{"formula": "Pb2SSe", "sg": "R-3m", "xc": "PET-MAD-S 1.6 (machine-learned potential)", "remark": "without LO-TO splitting", "highest Γ-point phonon frequency [cm-1]": 188}
{"formula": "Zr2O3Te", "sg": "Pmm2", "xc": "SevenNet-0+D3(BJ) (machine-learned potential)", "remark": "without LO-TO splitting", "highest Γ-point phonon frequency [cm-1]": 722}
{"formula": "WMoTe4", "sg": "P-6m2", "xc": "LDA+SOC", "remark": "without LO-TO splitting", "highest Γ-point phonon frequency [cm-1]": 292}
{"formula": "CoF2", "sg": "P42/mnm", "xc": "PET-OMat-S (machine-learned potential)", "remark": "not the ground state; without LO-TO splitting", "highest Γ-point phonon frequency [cm-1]": 474}
{"formula": "ordered Ti0.5Hf0.5C", "sg": "P3m1", "xc": "SevenNet-l3i5 (machine-learned potential)", "remark": "without LO-TO splitting", "highest Γ-point phonon frequency [cm-1]": 668}
{"formula": "NiSe", "sg": "P42/mmc", "case": "+3% uniaxial strain along [001]", "xc": "DFT (PBEsol)", "remark": "without LO-TO splitting", "highest Γ-point phonon frequency [cm-1]": 313}
{"formula": "FeCrLa2O6", "sg": "R-3", "xc": "MACE-MPA-0 (machine-learned potential)", "remark": "without LO-TO splitting", "highest Γ-point phonon frequency [cm-1]": 560}
{"formula": "AlCuAg", "sg": "P3m1", "case": "at 6 GPa", "xc": "DFT (r2SCAN)", "remark": "without LO-TO splitting", "highest Γ-point phonon frequency [cm-1]": 319}
{"formula": "CoWAs", "sg": "P4/nmm", "xc": "PET-OMat-S (machine-learned potential)", "remark": "without LO-TO splitting", "highest Γ-point phonon frequency [cm-1]": 326}
{"formula": "CdZn5S3Te3", "sg": "P3m1", "xc": "PET-OMAD-S (machine-learned potential)", "remark": "without LO-TO splitting", "highest Γ-point phonon frequency [cm-1]": 320}
{"formula": "ordered Mg0.5Hg0.5S", "sg": "R3m", "case": "+3% biaxial strain in the (0001) plane, other dimensions held", "xc": "vdW-DF-cx", "remark": "without LO-TO splitting", "highest Γ-point phonon frequency [cm-1]": 309}
{"formula": "ordered Mg0.5Cd0.25Zn0.25Se", "sg": "Pm", "xc": "PET-MAD-S 1.6 (machine-learned potential)", "remark": "without LO-TO splitting", "highest Γ-point phonon frequency [cm-1]": 296}
{"formula": "Zr2Hf4C3N3", "sg": "Cm", "xc": "MACE-MPA-0 (machine-learned potential)", "remark": "without LO-TO splitting", "highest Γ-point phonon frequency [cm-1]": 614}
{"formula": "Cu6MgO7", "sg": "C2/m", "xc": "MACE-MPA-0 (machine-learned potential)", "remark": "without LO-TO splitting", "highest Γ-point phonon frequency [cm-1]": 417}
{"formula": "ferroelectric NaNO2", "case": "+0.8% uniaxial strain along [010]", "xc": "DFT (PBEsol)", "remark": "without LO-TO splitting", "highest Γ-point phonon frequency [cm-1]": 1336, "experiment": "unstrained NaNO2 (Imm2): highest zone-centre phonon 1327 cm⁻¹ (powder, Raman)"}
{"formula": "SnInK", "sg": "F-43m", "xc": "DFT (PBEsol)", "remark": "without LO-TO splitting", "highest Γ-point phonon frequency [cm-1]": 166}